{"compound": "cubic V6NiRh", "space_group": "Pm-3", "method": "r²SCAN", "bulk modulus [GPa]": 224}
{"compound": "orthorhombic KCu2TaSe4", "space_group": "Ama2", "method": "r²SCAN+rVV10", "volume [Å³/atom]": 25.3, "experimental value": "volume 25.52 Å³/atom (diffraction)"}